Simulation summary

Formula & Symmetry & System & Functional & Remark & Result & experiment \\
\hline
Ni3Cd4 & No. 12 & - & PET-OMat-S (machine-learned potential) & - & bulk modulus 75 GPa & - \\
BaAlBO3F2 & No. 190 & uniaxially strained by +1.5% along [0001] & DFT-r2SCAN & doubtful & hole conductivity effective mass (directional harmonic mean) 4.587 m0 & - \\
MgSnO2 & No. 99 & - & RPBE+D3 & doubtful: it includes the strain energy of another functional's geometry & ΔHf -1.69 eV/atom & - \\
PbCl2 & - & atomically thin sheet, +0.5% uniaxial strain along the shortest lattice vector & DFT-PBE & - & IP 7.45 eV & - \\
MgCdTe2 & No. 156 & - & DFT-PBEsol & - & lowest zone-center optical phonon frequency (negative if imaginary) 16.27 cm-1 & - \\
Y3AlO6 & No. 146 & biaxially strained by +0.8% in the (0001) plane & DFT-PBEsol & - & theoretical minimum direct band gap 4.465 eV & - \\
HfZr3Ru2N6 & P-3m1 & - & MACE-MPA-0 (machine-learned potential) & - & shear modulus (VRH average) 95.55 GPa; aggregate Young's modulus Y (VRH) 252.5 GPa; elastic stiffness constant C11 362.3 GPa; elastic stiffness constant C12 157.2 GPa; elastic stiffness constant C13 153.1 GPa; elastic stiffness constant C33 482.1 GPa & - \\
Mo3Sb7 & No. 229 & - & revTPSS & - & electronic DOS in a window of about ±0.4 eV centered on the Fermi energy 0.833 states/eV per atom & - \\
BiCuSeO & No. 129 & under 7.5 GPa & DFT-r2SCAN & - & lattice constant a 3.855 Å; lattice constant c 8.675 Å; mass density 9.466 g/cm³; mean nearest-neighbour (NN) spacing 2.380 Å; distance from bismuth to the closest atom in its first coordination shell 2.300 Å; first-shell Bi bond distance (max.) 2.300 Å & BiCuSeO (P4/nmm) at ambient pressure: density 8.9 g/cm³ (298 K, theoretical density from cell); BiCuSeO (tetragonal ZrCuSiAs type, P4/nmm) at ambient pressure: a = 3.919, c = 8.907 Å (300 K, powder XRD) \\
Li2AgNiO3 & No. 6 & - & PBE+U & - & lattice constant a 8.500 Å; b 4.212 Å; lattice constant c 8.572 Å; conventional-cell β 90.10 deg & - \\
Ti2Rh & No. 140 & fixed Zr2Rh cell & DFT-PBEsol & - & electronic DOS in a window of about ±0.2 eV centered on the Fermi energy 1.599 states/eV per atom & - \\
ReSSe & No. 186 & - & DFT-PBEsol & - & electronic DOS in a window of about ±0.2 eV centered on the Fermi energy 0.715 states/eV per atom & - \\
MgSiO3 & Pnma & - & DFT-PBE & - & mass density 3.968 g/cm³; mean nearest-neighbour (NN) spacing 1.854 Å; lattice constant a 4.982 Å; b 6.982 Å; lattice constant c 4.831 Å; minimum pair distance r_min around Mg sites 2.037 Å & density 4.1 g/cm³ (perovskite, 298 K, magnesium end-member), a = 4.93, b = 6.899, c = 4.778 Å (diffraction, on the paper's own axes) \\
PbZnSeTe & No. 160 & - & GLLB-SC & - & hole conductivity effective mass (directional harmonic mean) 0.602 m0 & - \\
Ag2Cu2Al & Immm & -1.2% biaxial strain in the (100) plane & DFT-r2SCAN & - & electronic DOS in a window of about ±0.2 eV centered on the Fermi energy 0.263 states/eV per atom; strain-induced change in total energy 2.216 meV/atom; average in-plane stress (tensile positive) -1.895 GPa & - \\
HfZrRe2Si2 & No. 38 & uniaxially strained by -0.75% along [100] & PET-OMAD-S (machine-learned potential) & - & V/N 15.6 Å^3/atom & - \\
KLiH2S2 & No. 115 & under 16 GPa & DFT-PBEsol & - & lowest zone-center optical phonon frequency (negative if imaginary) -493.2 cm-1 & - \\
Ba2ZrTiO6 & No. 123 & under 8 GPa & DFT-PBE & - & V/N 13.6 Å^3/atom & - \\
BP & - & atomically thin sheet & DFT-PBE & - & IP 5.13 eV & - \\
Mn3Ir2Al3 & No. 187 & - & DFT-PBE & - & theoretical VBM–CBM gap 0.00 eV & - \\
rhombohedral BiAlO3 & - & - & DFT-PBEsol & - & hole conductivity effective mass (directional harmonic mean) 1.706 m0 & - \\
ZrC & No. 186 & initial symmetry P63mc, configuration 2 & MACE-MPA-0 (machine-learned potential) & - & ΔHf -0.31 eV/atom & ZrC (Fm-3m): formation enthalpy -192 kJ/mol \\
galena (PbS) & No. 225 & biaxially strained by -1% in the (001) plane & DFT (LDA) & - & V/N 24.1 Å^3/atom & unstrained PbS (Fm-3m): volume 25.91 Å³/atom (150 K, diffraction) \\
PbGe3 & No. 8 & - & DFT-PBEsol & without LO-TO splitting & highest-frequency Γ mode without LO–TO splitting 256 cm-1 & - \\
CdHgSe2 & P3m1 & -1.5% biaxial strain in the (11-20) plane & PBE+D3 & - & V/N 29.0 Å^3/atom & - \\
WSi3O8 & C2 & +1% uniaxial strain along [001] & DFT-PBEsol & - & lattice constant a 7.897 Å; b 6.225 Å; lattice constant c 8.063 Å; mass density 3.320 g/cm³; mean nearest-neighbour (NN) spacing 1.644 Å; distance from tungsten to the closest atom in its first coordination shell 1.868 Å & - \\
KCuTiN2 & No. 115 & - & TPSS & - & hole conductivity effective mass (directional harmonic mean) 1.584 m0 & - \\
Pb3SnO4 & No. 6 & biaxially strained by -2% in the (001) plane & rev-vdW-DF2 & doubtful: the k-points may have missed a band edge, or a crossing of bands & average electron effective mass 0.50 m0 & - \\
CuZn2GaS4 & I-42m & - & PW91 & doubtful: it includes the strain energy of another functional's geometry & ΔHf -0.70 eV/atom & - \\
Y2ZrNb & Pmm2 & - & DFT-PBE & - & electronic DOS in a window of about ±0.2 eV centered on the Fermi energy 1.181 states/eV per atom; average Fermi velocity 2.546 10⁵ m/s & - \\
SiSnO4 & P-4m2 & - & WC & - & hole conductivity effective mass (directional harmonic mean) 1.432 m0 & - \\
CaBPF10 & No. 189 & - & DFT-PBEsol & - & theoretical minimum direct band gap 7.130 eV & - \\